DFT results

UPaLiO6 in No. 60 by DD-r²SCANH with spin-orbit coupling => calculated VBM–CBM gap 3.40 eV
Cu2Rb3O5 in No. 63 by r²SCANh => calculated VBM–CBM gap 2.13 eV
Ni2CuO3 in No. 40 by DFT-HSE06 => calculated VBM–CBM gap 2.83 eV
In2Cr2C in No. 164 by DFT-r2SCAN => calculated VBM–CBM gap 0.00 eV
BiRuO5H2 in No. 9 by DFT-r2SCAN => calculated VBM–CBM gap 0.60 eV
GaMn3Zr2 in No. 166 by DFT-r2SCAN => calculated VBM–CBM gap 0.00 eV
Li2(B2H7)(BH4) in P1 by DFT-r2SCAN => calculated VBM–CBM gap 6.49 eV
TiAgF6 in No. 2 by DFT-HSE06 => calculated VBM–CBM gap 2.95 eV
Zn3Fe3As4 in No. 26 by r²SCAN+rVV10 => calculated VBM–CBM gap 0.00 eV
ZrPtY2O6 in No. 8 by DFT-HSE06 => calculated VBM–CBM gap 3.25 eV
Co3TaB2 in No. 11 by DFT-r2SCAN => calculated VBM–CBM gap 0.00 eV
SrCdSb2O7 in Imma by DFT-HSE06 => calculated VBM–CBM gap 3.33 eV
ZrYLiON2 in No. 156 by DFT-HSE06 => calculated VBM–CBM gap 3.02 eV
GaGe3N5 in P21 by DFT-r2SCAN => calculated VBM–CBM gap 2.59 eV
caesium auride in No. 218 by DFT-HSE06 => calculated VBM–CBM gap 1.62 eV [measured: CsAu (Pm-3m): optical gap 2.6 eV (optical absorption)]
Ag3Cl2F in No. 139 by DFT-HSE06 => calculated VBM–CBM gap 2.09 eV
ZnHg2O2 in No. 5 by DFT-r2SCAN => calculated VBM–CBM gap 0.00 eV
ScPdTe3 in No. 163 by r²SCAN+rVV10 => calculated VBM–CBM gap 0.00 eV
PtWCl6 in P-1 by HSE06+D3 => calculated VBM–CBM gap 1.19 eV
SnInCuGeAs4 in No. 82 by HSE06 with spin-orbit coupling => calculated VBM–CBM gap 0.13 eV
AgSnF5·H2O in No. 7 by DFT-HSE06 => calculated VBM–CBM gap 4.05 eV
V2BaO2F8 in No. 2 by DFT-HSE06 => calculated VBM–CBM gap 5.63 eV
Mg2Si3Te6S2 in No. 5 by DFT-HSE06 => calculated VBM–CBM gap 2.27 eV
Zr2CuN3 in No. 166 by DFT-HSE06 => calculated VBM–CBM gap 2.36 eV
Tl4Pd11NiH3 in No. 47 by DFT-r2SCAN => calculated VBM–CBM gap 0.00 eV
Mg2SnGeP4 in I-4 by HSEsol => calculated VBM–CBM gap 2.11 eV
CuBS2 in No. 122 by DFT-HSE06 => calculated VBM–CBM gap 2.76 eV [measured: band gap 3.61 eV (powder, UV-Vis diffuse reflectance)]
MoTa2S8 in No. 50 by DFT-HSE06 => calculated VBM–CBM gap 1.06 eV
Al2WO5 in P-1 by DFT-r2SCAN => calculated VBM–CBM gap 1.39 eV
CuCaLiS2 in No. 156 by r²SCANh => calculated VBM–CBM gap 2.92 eV
CrGa3Te6 in No. 11 by HSE06+D3 => calculated VBM–CBM gap 0.14 eV
Ta5CuC4 in P63/mmc by DFT-r2SCAN => calculated VBM–CBM gap 0.00 eV